DFT results

| compound | space group | system | theory | remark | result | measured |
|---|---|---|---|---|---|---|
| SnGe$_{3}$SSe$_{3}$ | No. 6 | - | rev-vdW-DF2 | - | G$_{H}$ 19.43 GPa; Hill Young's modulus E$_{H}$ 47.65 GPa; ν$_{H}$ 0.226 | - |
| (001)-oriented MnFe$_{2}$ surface | No. 69 | 5.9 Å film | DFT-PBE | doubtful: it includes the strain energy of another functional's geometry | surface energy 2.90 J m-2 | - |
| TiAu2 | I4/mmm | (001) surface, 4.2 Å film | AM05 | doubtful: it includes the strain energy of another functional's geometry | surface energy 1.84 J m-2 | - |
| In$_{2}$AlN$_{3}$ | No. 156 | neutral In-site vacancy (VIn) (site 2 of 2), 24-atom cell | DFT-r2SCAN | - | net spin magnetization integrated over the cell 2.999 Bohr magnetons | - |
| Sn4Se3S | Pm-3m | - | DFT-PBEsol | - | mass per unit volume 6.034 g/cm³; mean nearest-neighbor separation 2.947 angstrom; cell parameter a 5.894 angstrom; average distance from Se to its 6 nearest neighbors 2.947 angstrom; average distance from S to its 6 nearest neighbors 2.947 angstrom | - |
| NbWS$_{3}$Se | No. 156 | substitutional P on the S site (PS) (site 2 of 3), 1 in 12 | PBE+D3(BJ) | doubtful | N(E) within ~0.4 eV of E$_{F}$ 0.475 states/eV per atom | - |
| BiSbSeTe$_{2}$ | No. 10 | ultrathin sheet, 1 layer | PBE+D3(BJ) | - | electron effective mass m* 0.10 mₑ | - |
| LuAl$_{3}$O$_{6}$ | No. 146 | substitutional Hg on the Al site (HgAl) (site 1 of 3), 1 in 12 | DFT-PBEsol | - | cell parameter a 5.046 angstrom; c-axis lattice parameter 13.21 angstrom; average of the 6 shortest interatomic distances from the doping site 2.270 angstrom; change in average atomic volume 2.363 % | - |
| (100)-oriented MgSiO$_{3}$ surface | No. 12 | 5.2 Å film | rigid-ion Morse (force field) | - | surface energy 1.17 J m-2 | - |
| Zr$_{2}$GeSiO$_{8}$ | No. 82 | - | DFT-PBE | - | calculated largest energy gap near the Fermi level 4.199 eV; calculated electronic gap between occupied and empty levels 4.199 eV | - |
| WMoS4 | Pmma | In substituting for Mo, 1 in 4 | optB88-vdW | - | calculated largest energy gap near the Fermi level 0.369 eV; calculated electronic gap between occupied and empty levels 0.000 eV | undoped WMoS4 (alloy, P63/mmc): band gap 1.4 eV (photoluminescence at ambient conditions) |
| CoNiSi$_{4}$ | No. 123 | neutral Ni-site vacancy (VNi), 24-atom cell, from the pure elements | DFT-PBE | - | energy of formation 2.51 eV | - |